Simulation summary

Calculations on RePt3S6Se2 [P2/m] with PBE+D3(BJ) yield a density of states within about 0.4 eV of the Fermi level of 0.387 states/eV per atom, a spin polarisation near the Fermi level of -1.21 % and a largest spin moment on one atom of 1.244 μB. With vdW-DF, we obtain for RbK₂Mn₂F₇ [I4/mmm] (remark: not the ground state) a magnetic moment of 0.8 μB/atom. Calculations on FeTeSe [Pmn2₁] with DFT-PBEsol (remark: without LO-TO splitting) yield a highest zone-center phonon of 295 cm-1. Calculations on a sheet of W3S4Se2 (-1.2% biaxial strain in its plane) with DFT-PBEsol (remark: doubtful) yield an ionization potential of 5.2 eV. As measured, TiTe (P63/mmc) has a volume of 20.34 Å³/atom (diffraction). Calculations on NiAs-type TiTe with DFT-PBE yield a volume of 21 Å³/atom. With HSEsol, we obtain for a 2D sheet of GaS (strained +1.2% along both in-plane axes) an ionization potential of 6.8 eV. With DFT-PBE, we obtain for GeSiO₄ [P2] (remark: doubtful: it includes the strain energy of another functional's geometry) a formation energy of -2.1 eV/atom. As measured, NbNO (P21/c) has a = 4.97, b = 5.033, c = 5.193 Å (298 K, X-ray diffraction, on the paper's own axes). Calculations on beta-NbNO (+3% [001] uniaxial strain) with DFT-PBE yield a lattice constant a of 4.970 Å, a lattice constant b of 5.010 Å, a lattice constant c of 5.368 Å, a density of 6.199 g/cm³, a mean distance to the nearest neighbour of 2.005 Å and a shortest distance from Nb to its first shell of neighbours of 1.986 Å. With DFT (LDA), we obtain for GaAlP₂ [P-4m2] ((001) in-plane biaxial strain of +2%, no out-of-plane cell relaxation) an energy relative to the unstrained cell of 9.562 meV/atom and a mean in-plane stress, positive in tension of 3.651 GPa. With GFN1-xTB (tight binding), we obtain for Si7Ge4Sn3 [Cm] an elastic Debye temperature of 328.0 K. Calculations on Mg₂GeO₂S₂ [Cm] (+1.2% (001) biaxial strain) with DFT-PBEsol yield a lattice constant a of 11.73 Å, a lattice constant b of 6.781 Å, a lattice constant c of 5.431 Å, a density of 3.342 g/cm³, a mean distance to the nearest neighbour of 2.016 Å and a shortest distance from Mg to its first shell of neighbours of 2.100 Å. Calculations on Cd₄Zn₂Se₃Te₃ [Cm] (-3.6% [010] uniaxial strain) with GLLB-SC yield an electron effective mass of 0.09 m_e. With DFT (LDA), we obtain for MnCoNi₂ [F-43m] a density of states within about 0.2 eV of the Fermi level of 1.829 states/eV per atom, a mean Fermi velocity of 1.363 10⁵ m/s, a spin polarisation near the Fermi level of -36.89 % and a largest spin moment on one atom of 2.866 μB. Calculations on Cu₂ScN₂I [I-4m2] with DFT (r2SCAN) (remark: doubtful: it includes the strain energy of another functional's geometry) yield a formation energy of -0.4 eV/atom. With DFT-PBE, we obtain for Hf₃Sn [Fm-3m] a density of states within about 0.2 eV of the Fermi level of 1.621 states/eV per atom and a mean Fermi velocity of 2.094 10⁵ m/s. With DFT (r2SCAN), we obtain for BaSrRuSnO₆ [I-4] a magnetic moment of 0.2 μB/atom. With DFT-PBEsol, we obtain for double perovskite Ba₂ScTaO₆ [Fm-3m] (P4/mmm ordering, 100% unlike pairs) a volume of 14 Å³/atom. Experiment gives NiGe (Pnma) a = 5.381, b = 3.428, c = 5.811 Å (diffraction, on the paper's own axes). With DFT-PBEsol, we obtain for orthorhombic NiGe (-0.8% (100) biaxial strain) a lattice constant a of 5.364 Å, a lattice constant b of 3.414 Å, a lattice constant c of 5.688 Å, a density of 8.374 g/cm³, a mean distance to the nearest neighbour of 2.323 Å and a shortest distance from Ge to its first shell of neighbours of 2.323 Å. Calculations on Pb₂SnTiO₆ [R3m] (-1.6% [0001] uniaxial strain) with PET-OMat-S (machine-learned potential) yield an energy relative to the unstrained cell of 1.905 meV/atom and a uniaxial stress, positive in tension of -2.804 GPa. Calculations on HfVSe₄ [P-3m1] (+2% (0001) biaxial strain) with DFT (r2SCAN) yield a density of states within about 0.4 eV of the Fermi level of 0.414 states/eV per atom, a spin polarisation near the Fermi level of 73.64 % and a largest spin moment on one atom of 1.492 μB. Calculations on SiSn [P3m1] ((0001) in-plane biaxial strain of -1.5%, no out-of-plane cell relaxation) with DFT-PBEsol (remark: doubtful: the gap is so narrow that the bands may be inverted) yield a hole mass (harmonic mean over directions) of 0.126 m_e. Calculations on Ge₂Si₃ [R3m] with DFT (r2SCAN) yield a hole mass (harmonic mean over directions) of 0.164 m_e. Calculations on InGaAlN₃ [Cc] (+2.4% (100) biaxial strain) with DFT-PBEsol yield a volume of 13 Å³/atom. With PET-MAD-S 1.6 (machine-learned potential), we obtain for YSc₃Al₂N₆ [Cm] (-1.5% [001] uniaxial strain) a volume of 11 Å³/atom. As measured, unstrained Al2Se3 (Cc) has a volume of 24.63 Å³/atom (diffraction). With DFT (r2SCAN), we obtain for Al₂Se₃ [R3] (+1.5% (0001) biaxial strain) a volume of 26 Å³/atom. Calculations on Ta₄S₃Se₅ [Pm] (+1% (001) biaxial strain) with PBE+D3(BJ) yield a volume of 21 Å³/atom. With r2SCAN+rVV10, we obtain for L10 FePd (ferromagnetic (110) planes stacked antiferromagnetically) (remark: doubtful) a density of states within about 0.4 eV of the Fermi level of 1.216 states/eV per atom. With SevenNet-0 (machine-learned potential), we obtain for Ti₂CoCu [P4/mmm] a volume of 14 Å³/atom. With r2SCAN+SOC, we obtain for LaAgBiSb [P4/nmm] a formation energy of -0.8 eV/atom. With DFT-PBEsol, we obtain for Ni₄Pd [Immm] a density of states within about 0.2 eV of the Fermi level of 1.722 states/eV per atom, a spin polarisation near the Fermi level of -79.68 % and a largest spin moment on one atom of 0.734 μB. With PBE0@PBE, we obtain for PbCdS₂ [P3m1] (under 1 GPa pressure) a calculated smallest direct gap of 3.183 eV. Calculations on Sr2HfTiO6 [Amm2] (-2.4% biaxial strain in the (001) plane, other dimensions held) with MACE-MPA-0+D3(BJ) (machine-learned potential) yield an energy relative to the unstrained cell of 19.47 meV/atom and a mean in-plane stress, positive in tension of -10.51 GPa.